Calculated properties

Task: estimate the GGA-PBEsol result for In2NiSn [Fm-3m].
Answer: volume per atom 21 A^3/atom

In the lab, Co0.75Mn0.25 (alloy, Fm-3m) shows an ordered moment of 0.6 μB (for Co, average moment).
Task: estimate the LDA result for Co3 Mn1 [P6<sub>3</sub>/mmc] (remark: doubtful).
Answer: near-Fermi-level density of states (DOS, window half-width ≈ 0.2 eV) 1.504 states/eV per atom, spin polarisation of the electronic states near the Fermi level -13.66 % and highest spin magnetic moment among all atomic sites 1.304 μ_B

Task: estimate the PET-OMAD-S (machine-learned potential) result for Zn5SSe4 [I-4m2].
Answer: enthalpy of formation -0.7 eV per atom

Q: What does GGA-PBEsol give for B4 Fe7 V1 [Cmm2]?
A: The crystal density is 7.739 g cm⁻³, the average nearest-neighbor distance is 2.116 Å, the a-axis lattice constant is 4.155 Å, the length of lattice vector b is 7.161 Å, the lattice parameter c is 6.995 Å and the mean distance between the vanadium site and the 15 closest atoms is 2.465 Å.